Benchmark for C-type Tm2O3

Highest zone-center phonon (calculated without LO-TO splitting)
- experiment: 604 cm⁻¹ (powder, Raman)
- calculated, r²SCAN: 615 cm⁻¹

Longitudinal speed of sound
- experiment: 5.008 km/s (Mn2O3 type, polycrystal, 293 K, 96% dense, resonance)
- calculated, r²SCAN: 5.39 km/s

Volume
- experiment: 14.43 Å³/atom (diffraction)
- calculated, r²SCAN: 14 Å³/atom
- calculated, HSE06: 14.02 Å³/atom

Poisson's ratio
- experiment: 0.292 (293 K)
- calculated, r²SCAN: 0.3

Density
- experiment: 8.77 g/cm³ (cubic)
- experiment: 8.9 g/cm³
- experiment: 8.806 g/cm³ (cubic)
- experiment: 8.889 g/cm³ (Mn2O3 type, 293 K, X-ray)
- calculated, HSE06: 9.14 g/cm³
- calculated, r²SCAN: 9.15 g/cm³

Mean speed of sound
- experiment: 3.03 km/s (polycrystal, 96% dense)
- calculated, r²SCAN: 3.2 km/s